Simulation summary

HSE06 run on Ga7P3As3Sb (space group R3m) finished: calculated largest Eg near the Fermi energy = 0.557 eV, calculated HOMO-LUMO energy gap ΔEHL = 0.557 eV
mBJ run on ordered In0.5Ga0.25Al0.25Sb (space group P-4m2), neutral Al-on-Ga antisite defect (Al_Ga), 32-site supercell finished: calculated largest Eg near the Fermi energy = 0.816 eV, calculated HOMO-LUMO energy gap ΔEHL = 0.816 eV
r²SCAN+rVV10 run on mercury telluride (space group P3_221), Hg-site Mo (Mo_Hg), on 1 of 12 sublattice sites (remark: doubtful: the moment doesn't fit the electron count, so bands are partly filled on this k-mesh) finished: calculated largest Eg near the Fermi energy = 0.357 eV, calculated HOMO-LUMO energy gap ΔEHL = 0.000 eV [expt.: undoped HgTe (F-43m): band gap 0 eV (a semimetal, at an unstated temperature)]
PBEsol run on BVO (space group C2), Bi-site Pb (Pb_Bi), on 1 of 4 sublattice sites (remark: doubtful: it relaxed to a cell whose proportions differ from the given one's by over 8%) finished: calculated largest Eg near the Fermi energy = 2.670 eV, calculated HOMO-LUMO energy gap ΔEHL = 0.000 eV
r²SCAN0 run on orthorhombic perovskite lanthanum gallate, La-site Sc (Sc_La), on 1 of 8 sublattice sites finished: calculated largest Eg near the Fermi energy = 6.797 eV, calculated HOMO-LUMO energy gap ΔEHL = 6.797 eV [expt.: undoped LaGaO3 (orthorhombic perovskite, Pnma): band gap 4.4 eV]
DD-r²SCANH run on Mg2SrH6 (space group P4/mmm), neutral H monovacancy (V_H) (site 1 of 3), 72-site supercell finished: calculated largest Eg near the Fermi energy = 2.168 eV, calculated HOMO-LUMO energy gap ΔEHL = 2.158 eV, total magnetic moment per cell = 1 μ_B, maximum atom-resolved spin moment = 0.021 μ_B
B1WC run on Mo2Zn3O9 (space group P2_1/m), Zn-site Cu (Cu_Zn) (site 3 of 3), on 1 of 6 sublattice sites (remark: doubtful) finished: calculated largest Eg near the Fermi energy = 2.834 eV
HSE06 run on germanium monosulfide, sheet finished: calculated largest Eg near the Fermi energy = 3.276 eV, calculated HOMO-LUMO energy gap ΔEHL = 3.276 eV
DD-PBE0 run on magnesium oxide (space group Fm-3m), Mg-site Sr (Sr_Mg), on 1 of 27 sublattice sites finished: calculated largest Eg near the Fermi energy = 7.672 eV, calculated HOMO-LUMO energy gap ΔEHL = 7.672 eV [expt.: undoped MgO (Fm-3m): band gap 7.8 eV]
HSE06 run on In4AlAs5 (space group Cm) finished: calculated largest Eg near the Fermi energy = 0.803 eV, calculated HOMO-LUMO energy gap ΔEHL = 0.803 eV
HSE06 run on LiMgInO3 (space group Imm2), Cl substituting for O (site 3 of 3), 1 in 15 finished: calculated largest Eg near the Fermi energy = 3.538 eV, calculated HOMO-LUMO energy gap ΔEHL = 0.000 eV
r²SCAN+D4 run on CsCuSe (space group Cmcm), neutral Cs interstitial, 36-atom cell finished: calculated largest Eg near the Fermi energy = 1.672 eV, calculated HOMO-LUMO energy gap ΔEHL = 0.000 eV
HSE06 run on Na2LiTaS4 (space group P-42m), Mo substituting for Ta, 1 in 4 finished: calculated largest Eg near the Fermi energy = 1.813 eV, calculated HOMO-LUMO energy gap ΔEHL = 1.282 eV, total magnetic moment per cell = 1 μ_B, maximum atom-resolved spin moment = 0.752 μ_B
r²SCAN run on tantala (space group Cmmm), O-site Si (Si_O) (site 1 of 3), on 1 of 20 sublattice sites finished: calculated largest Eg near the Fermi energy = 1.970 eV, calculated HOMO-LUMO energy gap ΔEHL = 0.000 eV [expt.: undoped Ta2O5 (Amm2): band gap 4.0 eV (powder, diffuse reflectance)]
PBEsol run on rhombohedral aluminum carbide, C-site Sb (Sb_C) (5-fold site), on 1 of 27 sublattice sites finished: calculated largest Eg near the Fermi energy = 0.673 eV, calculated HOMO-LUMO energy gap ΔEHL = 0.000 eV [expt.: undoped Al4C3 (R-3m): band gap 2.3 eV (single crystal, optical absorption)]
DD-RSH-CAM run on Zn3CdMg2S6 (space group Cm), neutral S monovacancy (V_S) (next to 4 Zn), 24-site supercell finished: calculated largest Eg near the Fermi energy = 3.041 eV, calculated HOMO-LUMO energy gap ΔEHL = 3.041 eV
HISS run on CsC2O2 (space group C2/m), neutral interstitial H atom (H_i), 40-site supercell finished: calculated largest Eg near the Fermi energy = 2.732 eV, calculated HOMO-LUMO energy gap ΔEHL = 2.732 eV, total magnetic moment per cell = 1 μ_B, maximum atom-resolved spin moment = 0.222 μ_B
HSE06 run on Ga3PSb2 (space group R3) finished: calculated largest Eg near the Fermi energy = 0.320 eV, calculated HOMO-LUMO energy gap ΔEHL = 0.320 eV
rMS-RPBEl run on Sc6ReO12 (space group R-3), neutral Sc vacancy, 38-atom cell (remark: doubtful) finished: calculated largest Eg near the Fermi energy = 1.359 eV
LAK run on Cs2CaCd2O4 (space group C2/m), neutral Cd interstitial, 27-atom cell finished: calculated largest Eg near the Fermi energy = 1.652 eV, calculated HOMO-LUMO energy gap ΔEHL = 1.652 eV
r²SCAN run on Mg2Zn5Te7 (space group Imm2), neutral Mg vacancy, 28-atom cell finished: calculated largest Eg near the Fermi energy = 1.818 eV, calculated HOMO-LUMO energy gap ΔEHL = 0.000 eV
HSE06 run on Al2Ga3InAs6 (space group P1), As-site Si (Si_As) (site 6 of 6), on 1 of 12 sublattice sites finished: calculated largest Eg near the Fermi energy = 0.925 eV, calculated HOMO-LUMO energy gap ΔEHL = 0.000 eV
HSE06 run on TiZr2GeO8 (space group P1), neutral O monovacancy (V_O) (site 4 of 4), 36-site supercell finished: calculated largest Eg near the Fermi energy = 3.197 eV, calculated HOMO-LUMO energy gap ΔEHL = 1.633 eV
HSE06 run on H3OBr, neutral Br vacancy in a sheet, 35-atom cell finished: calculated largest Eg near the Fermi energy = 3.764 eV, calculated HOMO-LUMO energy gap ΔEHL = 1.578 eV, total magnetic moment per cell = 1 μ_B, maximum atom-resolved spin moment = 0.028 μ_B